DFT results

compound, symmetry, system, method, remark, result, observed
tetragonal BaO2, I4/mmm, -, LDA, -, mean electronic dielectric constant ε_∞ 3.629; zero-frequency electronic refractive index (directional average) 1.905; birefringence (n_e − n_o) 0.058, "refractive index = 1.775 (at 589 nm, middle principal value)"
Ba6HfO8, Fm-3m, -, r2SCAN, -, formation energy from the elements -3.1 eV per atom, -
Zr3PdPt2Zn3In3, Imm2, -, LDA, -, "near-Fermi-level density of states (DOS, window half-width ≈ 0.4 eV) 0.383 states/eV per atom", -
V2MoFe, Fm-3m, -, HSE06, doubtful, Fermi velocity averaged over the Fermi surface 3.591 10⁵ m/s, -
Li2TlGaS4, I-4, on the lattice of Li2TlGaSe4, PBEsol, without LO-TO splitting, highest phonon wavenumber at q = 0 (without LO–TO splitting) 291 cm⁻¹, -
Au5Al, P-62m, -, HSE06, -, "near-Fermi-level density of states (DOS, window half-width ≈ 0.2 eV) 0.246 states/eV per atom", -
SrLaCuGa, F-43m, on the lattice of CaLaCuGa, r2SCAN, -, mean nearest-neighbour distance 3.171 Å; average Sr-site bond length (8 nearest neighbors) 3.171 Å, -
delta-Al3Ni2, -, -, HISS, without LO-TO splitting, highest phonon wavenumber at q = 0 (without LO–TO splitting) 383 cm⁻¹, -
ordered W0.5Mo0.5O3, R3m, +1% uniaxial strain along [0001], ωB97X, -, calculated band gap 8.8 eV, -
1T-SnSe2, P-3m1, +3.38% shear strain between [11-20] and [0001], r2SCAN+D3(BJ), -, lowest optical phonon frequency at Γ (imaginary shown as negative) 121.4 cm⁻¹, -
In2HfZn3, P4/mmm, -, PET-OMAD-S (machine-learned potential), -, C44 27.47 GPa; Poisson's ratio (Voigt–Reuss–Hill average) 0.427, -
La2CoNiSe6, R-3, -, LDA, -, formation energy from the elements -1.0 eV per atom, -
kotulskite (PdTe), P6_3/mmc, -2.25% uniaxial strain along [0001], PBEsol, without LO-TO splitting, highest phonon wavenumber at q = 0 (without LO–TO splitting) 210 cm⁻¹, -
chalcopyrite CuInS2, I-42d, -, r2SCAN, -, atomic volume 21 A^3/atom, volume = 21.20 Å³/atom (diffraction)
TiNbGaAl, Pmmm, +1% biaxial strain in the (100) plane, r2SCAN, -, lowest optical phonon frequency at Γ (imaginary shown as negative) 170.3 cm⁻¹, -
Ti4RhCu, P4/mmm, -, PBEsol, without LO-TO splitting, highest phonon wavenumber at q = 0 (without LO–TO splitting) 327 cm⁻¹, -
In2AlGaSe4, Cm, -, rSCAN, doubtful: it includes the strain energy of another functional's geometry, formation energy from the elements -0.7 eV per atom, -
Na3Ca3P2Sb, P-62m, -, r2SCAN, -, atomic volume 25 A^3/atom, -
Mg3HgSe2Te2, R3m, -, TM, -, formation energy from the elements -0.8 eV per atom, -
FeCo2Pb, Fm-3m, -, HSE06, -, bulk modulus 92 GPa, -
rhombohedral BiFeO3, R3c, -, r2SCAN, -, magnetic moment per atom 0.0 μB per atom, "BiFeO3 (perovskite): saturation moment per atom = 0.01 μB (in a saturating field, 5 K, weak ferromagnetism of canted antiferromagnet, epitaxial film, SQUID magnetometry)"
CuC2N2Se2, P-1, -, HISS, -, magnetic moment per atom 0.1 μB per atom, -
K2NaIrH6, Fm-3m, -1.6% biaxial strain in the (110) plane, DSH, -, calculated minimum vertical band gap 5.968 eV, -
MgLu2SiO6, R-3, -, PBEsol, -, mean electronic dielectric constant ε_∞ 4.189; zero-frequency electronic refractive index (directional average) 2.047; birefringence (n_e − n_o) -0.036, -